DFT results

Cs<sub>2</sub>SeBr<sub>6</sub> (Fm-3m) by PBEsol → unit cell dimension a 10.68 Å, D<sub>calc</sub> 4.498 g/cm3, average nearest-neighbor distance 2.844 Å, d<sub>min</sub>(Br–first shell) 2.578 Å, largest Br–ligand distance in the first coordination shell 2.578 Å
MoAg (Cmmm), (001)-plane biaxial strain: +1.6%, cell clamped out of plane by LDA → DOS near E<sub>F</sub> (about ±0.2 eV) 0.722 states/eV per atom, average v<sub>F</sub> 5.543 10⁵ m/s, E<sub>strained</sub> − E<sub>unstrained</sub> 12.67 meV/atom, average in-plane stress (tensile positive) 8.050 GPa
In2SeS (P-3m1) by GW (G0W0@PBE) → calculated bandgap 1.21 eV
W<sub>3</sub>VS<sub>5</sub>Se<sub>3</sub> (P3m1), +2% equibiaxial strain in (0001) by rev-vdW-DF2 → DOS near E<sub>F</sub> (about ±0.4 eV) 0.190 states/eV per atom, spin polarisation near the Fermi level -19.09 %, largest local spin magnetic moment μ<sub>spin</sub> 0.737 μ_B, E<sub>strained</sub> − E<sub>unstrained</sub> 11.09 meV/atom, average in-plane stress (tensile positive) 4.668 GPa
CrAl3O6 (R3), at 6 GPa by PBE → total magnetic moment per atom 0.30 μB per atom
fluorite-type CoSi<sub>2</sub> by AM05 → DOS near E<sub>F</sub> (about ±0.2 eV) 0.337 states/eV per atom, average v<sub>F</sub> 7.621 10⁵ m/s
PtSeTe (P3m1) by vdW-DF-C09 (remark: doubtful: it includes the strain energy of another functional's geometry) → ΔH<sub>f</sub> -0.26 eV atom⁻¹
ThIr<sub>5</sub> (P6/mmm) by r2SCAN → unit cell dimension a 5.297 Å, unit cell dimension c 4.349 Å, D<sub>calc</sub> 18.75 g/cm3, average nearest-neighbor distance 2.720 Å [observed: a = 5.315, c = 4.288 Å (CaZn5 type)]
Mg2ZrTiO6 (P4mm) by PBEsol → electron effective mass m* 0.49 m₀
GeScSbTe4 (R3m) by rev-vdW-DF2 (remark: doubtful) → DOS near E<sub>F</sub> (about ±0.2 eV) 0.075 states/eV per atom
Ag3Cu2CoSn2 (R3m) by MACE-MPA-0 (machine-learned potential) → ΔH<sub>f</sub> 0.19 eV atom⁻¹
cobalt blue (CoAl<sub>2</sub>O<sub>4</sub>) by MACE-MPA-0 (machine-learned potential) (remark: not the ground state; without LO-TO splitting) → top zone-centre optical mode 695 cm^-1 [observed: highest zone-centre phonon = 755 cm⁻¹ (single crystal, Raman)]
ordered Sn<sub>0.5</sub>Si<sub>0.5</sub>O<sub>2</sub> (P2) by r2SCAN → unit cell dimension a 5.741 Å, b-axis lattice constant 5.263 Å, unit cell dimension c 8.394 Å, D<sub>calc</sub> 4.180 g/cm3, average nearest-neighbor distance 1.713 Å, cell angle beta (conventional cell) 97.97 °
ordered Sr<sub>0.5</sub>Ca<sub>0.5</sub>Hf<sub>0.5</sub>Ti<sub>0.5</sub>O<sub>3</sub> (I-4) by PBE (remark: doubtful: it includes the strain energy of another functional's geometry) → ΔH<sub>f</sub> -3.25 eV atom⁻¹
ordered PbSi<sub>0.5</sub>Ge<sub>1.5</sub> (P3m1) by r2SCAN+rVV10 (remark: doubtful: it includes the strain energy of another functional's geometry) → ΔH<sub>f</sub> 0.25 eV atom⁻¹
Ba<sub>3</sub>Mn<sub>4</sub>Bi<sub>6</sub>Sb<sub>2</sub> (Pbam) by PBE → total magnetic moment per atom 0.93 μB per atom
Nb4SiTe4, sheet by PBE0@PBE (remark: doubtful: the step to a band edge, which was taken from another method's bands, may not hold here) → electron affinity 4.36 eV
ilmenite LiNbO<sub>3</sub> by vdW-DF-cx (remark: without LO-TO splitting) → top zone-centre optical mode 767 cm^-1 [observed: highest zone-centre phonon = 738 cm⁻¹ (powder, Raman scattering)]
EuFe<sub>2</sub>As<sub>2</sub> (I4/mmm) by PBEsol → D<sub>calc</sub> 8.578 g/cm3, average nearest-neighbor distance 2.451 Å, unit cell dimension a 3.931 Å, unit cell dimension c 10.36 Å, mean bond length between the Eu site and its 16 nearest neighbours 3.188 Å [observed: a = 3.898, c = 12.085 Å (tetragonal ThCr2Si2-type, 300 K, X-ray diffraction)]
GdCuSn (P6<sub>3</sub>mc), uniaxial strain ∥ [1-100]: +2% by revTPSS (remark: doubtful) → DOS near E<sub>F</sub> (about ±0.2 eV) 0.194 states/eV per atom, spin polarisation near the Fermi level 24.74 %
Tl<sub>2</sub>Mn<sub>4</sub>O<sub>9</sub> (C2/m) by r2SCAN → largest local spin magnetic moment μ<sub>spin</sub> 3.210 μ_B
Ti2SSe3 (P3m1) by PBE+D3(BJ) → c<sub>44</sub> 5.27 GPa, ν<sub>H</sub> 0.325
GaAl<sub>2</sub>As<sub>3</sub> (P3m1) by PBEsol → harmonic mean of the directional hole effective masses 0.166 m₀
La<sub>2</sub>Ru<sub>6</sub>InSi<sub>3</sub> (Pmm2), uniaxial strain ∥ [001]: -1.5% by PBE → DOS near E<sub>F</sub> (about ±0.4 eV) 0.813 states/eV per atom
HgZnO2 (P3m1) by SevenNet-l3i5 (machine-learned potential) → ΔH<sub>f</sub> -0.74 eV atom⁻¹
TiNiGe (Pnma), under 6 GPa by PBEsol → largest Ni–ligand distance in the first coordination shell 2.922 Å, dilatation ΔV/V -3.062 %
GeSiN<sub>2</sub>O (Cm), -1% equibiaxial strain in (001) by PBE → lowest Γ-point phonon frequency excluding acoustic modes (imaginary reported as negative) 208.5 cm^-1
VZn3 (Pm-3m) by PBE → lowest Γ-point phonon frequency excluding acoustic modes (imaginary reported as negative) 149.1 cm^-1
ordered Cd<sub>0.875</sub>Mg<sub>0.125</sub>Se (P3m1) by PBEsol → electron effective mass m* 0.07 m₀
ordered Ta<sub>0.5</sub>Nb<sub>0.5</sub>C (P4/mmm) by LDA → ΔH<sub>f</sub> -0.65 eV atom⁻¹
Au<sub>2</sub>O<sub>3</sub>Br (R-3m), in the Au<sub>2</sub>O<sub>3</sub>Cl lattice by PBEsol → average nearest-neighbor distance 2.186 Å, mean bond length between the Br site and its 6 nearest neighbours 2.935 Å
La<sub>2</sub>O<sub>3</sub> (P6/mmm) by r2SCAN → volume per atom 22.9 Å³/atom [observed: La2O3 (Ia-3): volume = 18.62 Å³/atom (diffraction)]